Calculated properties

compound & symmetry & system & functional & remark & result & lab value \\
\hline
orthorhombic Ti$_{8}$BiO$_{7}$ & Cmmm & -1.2% biaxial strain parallel to (001) & PBE & - & calculated energy gap 0.00 eV & - \\
spinel Zr$_{3}$N$_{4}$ & - & - & PBE & - & density 5.692 g/cm^3; average nearest-neighbor distance 2.141 Å; cell length a 9.164 Å; d$_{avg}$ (Zr site to first-shell neighbours) 2.193 Å & Zr3N4 (cubic (c-Zr3N4), I-43d): density 7.15 g/cm³ \\
trigonal GeBi$_{4}$Te$_{7}$ & P$\bar{3}$m1 & - & LDA & - & calculated direct gap E$_{g}$,dir 0.336 eV & band gap 0.21 eV (powder, temperature dependence of resistivity in the intrinsic region) \\
orthorhombic CuInSe$_{2}$ & Pmn2$_{1}$ & +1% biaxial strain parallel to (010) & PBE & - & cell length a 4.234 Å; lattice parameter b 8.301 Å; unit cell dimension c 5.901 Å; density 5.385 g/cm^3; average nearest-neighbor distance 2.500 Å; shortest bond length from Se to its first coordination sphere 2.445 Å & unstrained CuInSe2 (tetragonal, I-42d): density 5.78 g/cm³ \\
trigonal Cd$_{2}$HgS$_{2}$Se & P3m1 & - & PBE & - & density 5.691 g/cm^3; average nearest-neighbor distance 2.593 Å; cell length a 4.278 Å; unit cell dimension c 10.47 Å; average of the 4 shortest interatomic distances from the Hg site 2.633 Å & - \\
tetragonal LaYAl$_{2}$O$_{6}$ & P4/mmm & - & MACE-MPA-0+D3(BJ) (machine-learned potential) & without LO-TO splitting & top zone-centre optical mode 760 cm-1 & - \\
Cd4S3Se & P3m1 & -0.5% biaxial strain in the (0001) plane & PBE & doubtful & mean electronic dielectric constant ε$_{∞}$ 6.605; zero-frequency electronic refractive index (directional average) 2.570 & CdSe0.25S0.75 (alloy, P63mc): refractive index 2.32 (film, transmission) \\
tetragonal Ti$_{2}$TaNbRu$_{4}$ & P4/mmm & +2.4% biaxial strain parallel to (001) & r2SCAN & - & electronic density of states near the Fermi level (within about 0.2 eV) 0.763 states/eV per atom & - \\